Simulation summary

Co2AsO6 in P-31m
functional: r2SCAN-L
net magnetic moment μ: 0.11 μ_B/atom

Tl2Ga2S3Se in R3m, rhombohedral
functional: HSE06+D3(BJ)
conduction-band effective mass: 0.13 m₀

CuRhF6 in P-3
functional: BEEF-vdW
remark: doubtful: it includes the strain energy of another functional's geometry
ΔE relative to the R-3 configuration: 47.58 meV atom⁻¹

Bi8Te3 in R-3m, rhombohedral
functional: revTPSS
calculated band-gap energy: 0.00 eV

C6Cl4O2 in P2_1/c, monoclinic
functional: vdW-DF-C09
V/N: 14.9 A^3/atom
measured: volume 16.71 Å³/atom (123 K, diffraction)

NbAu2 in P6/mmm, hexagonal, -4.5% equibiaxial strain in (11-20), other strain components zero
functional: vdW-DF3-opt2
average DOS within approximately ±0.2 eV of the Fermi level: 0.300 states/eV per atom

TiWAl6 in C2/m, monoclinic
functional: MACE-MPA-0 (machine-learned potential)
bulk modulus B: 148 GPa

PbSnSe2 in Amm2, orthorhombic, uniaxial [010] strain of +2%
functional: rev-vdW-DF2
ΔE vs. the undeformed cell: 1.757 meV atom⁻¹
uniaxial tensile stress (negative in compression): 1.104 GPa

Pd7Pb in Fm-3m, cubic
functional: LDA
remark: without LO-TO splitting
highest optical phonon frequency at Γ: 222 cm^-1

C20H10F8O4 in P-1, triclinic
functional: rVV10
calculated smallest direct gap: 2.425 eV

RuCo6Ni2 in Immm
functional: GAM
average DOS within approximately ±0.2 eV of the Fermi level: 1.190 states/eV per atom
degree of spin polarisation around EF: -72.46 %
maximum atom-resolved spin moment: 1.904 Bohr magnetons

RuCo3NiAg3 in P1, P1 order with 53% unlike pairs
functional: MACE-MPA-0 (machine-learned potential)
V/N: 14.0 A^3/atom